How well do first-principles methods describe TbAg2Si2 (I4/mmm)?

Volume: calculated: DFT (r2SCAN) 18.36 Å³/atom; DFT-PBEsol 17.92 Å³/atom; SevenNet-0 (machine-learned potential) 18.77 Å³/atom; mBEEF 18.35 Å³/atom | measured: 18.29 Å³/atom (diffraction)
Lattice constant a: calculated: DFT-PBEsol 4.102 Å | measured: 4.13 Å (diffraction)
Lattice constant c: calculated: DFT-PBEsol 10.65 Å | measured: 10.722 Å (diffraction)